First-principles data

MACE-MPA-0 (machine-learned potential) run on Al1 C2 Mn2 [Cmmm] (remark: doubtful: it relaxed to a cell whose proportions differ from the given one's by over 8%; without LO-TO splitting) finished: ω_max(Γ) = 487 1/cm
r2SCAN run on Mn1 O6 Se2 [P21/c], +3% uniaxial deformation along [001] finished: atomic volume = 14.0 Å³/atom
GFN1-xTB (tight binding) run on cubic boron monoarsenide finished: arithmetic mean of the Voigt and Reuss shear moduli = 128.9 GPa, Hill Young's modulus EH = 304.0 GPa [observed: shear modulus 128 GPa (zincblende, single crystal, averaged), Young's modulus 388 GPa (cubic, single crystal)]
PET-MAD-S 1.6 (machine-learned potential) run on Bi1 Nb1 Se4 [Cmmm] (remark: without LO-TO splitting) finished: ω_max(Γ) = 221 1/cm
rev-vdW-DF2 run on Ge2 Te5 Y2 [P-3m1] finished: atomic volume = 30.9 Å³/atom
PBE run on BaSrMn2O6 [P-6m2], spins ferromagnetic finished: ΔHf = -2.25 eV/atom
PBE+D3 run on lithium niobate-type zinc metagermanate, under biaxial strain of -1% in the (0001) plane finished: electron effective mass m* = 0.20 m_e
PBE run on In2 N1 P1 [R3m] finished: density = 5.441 g/cm^3, mean nearest-neighbour distance = 2.315 angstrom, a-axis length = 3.880 angstrom, length of lattice vector c = 38.56 angstrom, mean first-shell distance at the In site = 2.374 angstrom
revPBE run on Br1 N1 Pt2 [P-4m2] (remark: doubtful: it includes the strain energy of another functional's geometry) finished: ΔHf = 0.62 eV/atom
PBE run on hafnium(IV) silicate [P-3m1] finished: atomic volume = 22.7 Å³/atom [observed: HfSiO4 (I41/amd): volume 10.73 Å³/atom (diffraction)]
r2SCAN run on lead disulfide [I4/mcm], under biaxial strain of +1% in the (100) plane finished: theoretical E_gap = 0.40 eV
WC run on HfTi3Nb2N6 [P3m1], at 2 GPa finished: density of states within about 0.4 eV of the Fermi energy = 0.411 states/eV per atom
HSE06@PBE run on CdZnAl4O8 [F-43m], at 20 GPa finished: theoretical E_gap = 5.54 eV
PBE run on Hf2ZrTaSi4 [Pmmm], at 12 GPa finished: density of states within about 0.2 eV of the Fermi energy = 0.488 states/eV per atom
PBE run on O6 Si2 Ti1 [C2], under biaxial strain of +0.75% in the (001) plane finished: atomic volume = 15.5 Å³/atom
r2SCAN run on C1 Hf1 N1 Nb1 [P4/mmm] finished: ΔHf = -1.33 eV/atom